Simulation summary

alpha-PbO2-type GeO₂ was studied in MACE-MPA-0 (machine-learned potential), where its volume per atom equals 9.6 Å³ per atom. Measurements on GeO2 (P42/mnm) find a volume of 9.26 Å³/atom (diffraction). rock-salt AlP was studied in DFT (PBEsol), where its polycrystalline longitudinal elastic wave velocity vl equals 7.569 km s⁻¹, its speed of sound (shear waves, polycrystal) equals 3.986 km s⁻¹ and its Debye temperature (elastic) equals 527.0 K. Experiment gives AlP (F-43m) a Debye temperature of 687 K (300 K). Within DFT (PBEsol), Ge₂ZrNbO₆ [Pmm2, orthorhombic] is found to have a volume per atom of 13.4 Å³ per atom. Within optB88-vdW, In3GaTe2S2 [P3m1] (-0.75% biaxial strain in the (0001) plane) is found to have a calculated min. direct gap of 0.323 eV. TiO₂-II [Pbcn, orthorhombic] (+1.5% biaxial strain parallel to (100), zero out-of-plane strain) was studied in GFN1-xTB (tight binding), where its harmonic average of the effective mass of holes over crystal directions equals 1.189 m_0, its total energy per atom referenced to zero strain equals 4.589 meV per atom and its average in-plane normal stress (+ tensile, − compressive) equals 5.153 GPa. As measured, unstrained TiO2 (anatase, I41/amd) has a hole mass of 0.8 m_e. Within TPSS, tetragonal BaTiO₃ is found to have a calculated min. direct gap of 2.427 eV. When it is measured, the smallest direct gap is 3.13 eV (tetragonal, single crystal, 298 K, from k^2 extrapolation, optical absorption edge). Within DFT (PBE), CeFeRuP₂ [I4̄m2, tetragonal] (remark: doubtful) is found to have a density of states within about 0.2 eV of the Fermi energy of 0.998 states/eV per atom. Sr2ZrSnO6 [P4/mmm] was studied in DFT (PBE) (remark: doubtful), where its harmonic average of the effective mass of holes over crystal directions equals 1.195 m_0. Within EAM (force field), L12 AuCu3 [Pm-3m] (+3% uniaxial strain along [001]) is found to have a total energy per atom referenced to zero strain of 3.391 meV per atom and a uniaxial stress (tension positive) of 2.881 GPa. Zr₂HfO₆ [P3̄m1, trigonal] was studied in r2SCAN meta-GGA, where its harmonic average of the effective mass of holes over crystal directions equals 0.713 m_0. Within MACE-MPA-0 (machine-learned potential), In₃AsSb₂ [Imm2, orthorhombic] (remark: without LO-TO splitting) is found to have a maximum zone-center phonon frequency (no LO-TO splitting) of 198 cm^-1. TiSiC₂ [P6₃mc, hexagonal] was studied in DFT-LDA, where its calculated band gap Eg equals 1.10 eV.